First-principles data

| Crystal | Space group | Method | Remark | Result | experiment |
|---|---|---|---|---|---|
| η-Ni3Ti | P63/mmc, hexagonal | AM05 | - | shear modulus of a randomly oriented polycrystal 111 GPa; orientation-averaged Young's modulus 284 GPa; Poisson's ratio of a randomly oriented polycrystal 0.280; elastic modulus C11 375 GPa; elastic modulus C12 146 GPa; elastic modulus C13 121 GPa | - |
| fluorite-type F2Pb | - | PBE0 | - | ion-clamped dielectric constant 3.00 | electronic permittivity 2.9 (fluorite, approximate value) |
| GaNb4S8 | F-43m | DFT-LDA | - | net spin moment 0.00 μ_B/atom | - |
| kotoite-type B2Ni3O6 | - | B3LYP | of the electrons alone, at long wavelengths | optical index n 1.93; optical birefringence 0.0573 | - |
| alpha-Hg3K2S8Sn2 | - | DFT-LDA | - | enthalpy of formation -0.55 eV/atom | - |
| red bronze KMo3O9 | - | r2SCAN0 | - | enthalpy of formation -2.06 eV/atom | - |
| orthorhombic Br3Mo | Pmmn, orthorhombic | r2SCAN meta-GGA | - | enthalpy of formation -0.81 eV/atom | Br3Mo (phase not stated): formation enthalpy -284 kJ/mol (298 K) |
| tetragonal In3Ru | P42/mnm, tetragonal | r2SCAN meta-GGA | - | a 7.025 Å; c lattice constant 7.303 Å | a = 7.003, c = 7.247 Å (diffraction) |
| tetragonal GeHfO4 | I41/a, tetragonal | r2SCAN, corrected for spin-orbit coupling | - | enthalpy of formation -2.82 eV/atom | - |
| skutterudite CeOs4P12 | - | revPBE | - | Ce spin magnetic moment ms 0.00 Bohr magnetons | - |
| cubic EuF2 | Fm-3m, cubic | DFT-LDA | without LO-TO splitting | maximum zone-center phonon frequency (no LO-TO splitting) 299 cm^-1 | - |
| wolframite-type FeO4W | - | DFT (PBE) | - | Fe spin magnetic moment ms 3.31 Bohr magnetons | ordered moment 4.75 μB (for Fe, at 30 K, by neutron diffraction, on a powder) |
| SrZrO3 | Pnma | DFT (PBE) | - | enthalpy of formation -3.29 eV/atom | formation enthalpy -1767.3 kJ/mol (298 K) |
| rutile F2Zn | - | HSEsol | - | elastic modulus C33 215 GPa; elastic modulus C44 39.5 GPa; elastic modulus C66 89.2 GPa | C33 192.2 GPa, C44 39.5 GPa, C66 80.7 GPa |
| Li2BeF4 | R-3 | vdW-DF3-opt2 | - | V/N 10.9 Å3/atom | volume 10.82 Å³/atom (diffraction) |
| orthorhombic GeRh | Pnma, orthorhombic | r2SCAN+D4 | - | enthalpy of formation -0.57 eV/atom | formation enthalpy -110 kJ/mol (by direct synthesis calorimetry) |
| perovskite KCuF3 | I4/mcm | BLYP | - | a 6.087 Å; c lattice constant 7.968 Å | a = 5.857, c = 7.849 Å |
| zinc-blende InSb | F-43m | BLYP | - | νTO(Γ) 152 cm^-1 | zone-centre TO phonon 185 cm⁻¹ (zinc blende, single crystal, 300 K) |
| GdPd | Cmcm | revPBE | - | V/N 23.8 Å3/atom | volume 22.41 Å³/atom (diffraction) |
| defect chalcopyrite Ga2S4Zn | - | vdW-DF2 | - | enthalpy of formation -0.80 eV/atom | - |
| Pb2NbO2(SeO3)2Cl | P21 | r2SCAN meta-GGA | - | a 8.652 Å; b lattice parameter 5.428 Å; c lattice constant 10.801 Å; lattice parameter β 112.27 degrees | - |
| AlB2-type B2Ta | - | HSE06 hybrid DFT | - | bulk modulus B 326 GPa | bulk modulus 336.3 GPa (AlB2-type hexagonal, powder, equation of state from high-pressure X-ray diffraction) |
| L12 Rh3Ta | - | OFR2 | - | a 3.850 Å | a = 3.86 Å |
| tetragonal CeK2O8P2 | I41/amd, tetragonal | rev-vdW-DF2 | - | calculated lowest direct bandgap 1.50 eV | CeK2O8P2 (P21/c): band gap 2.46 eV (optical absorption) |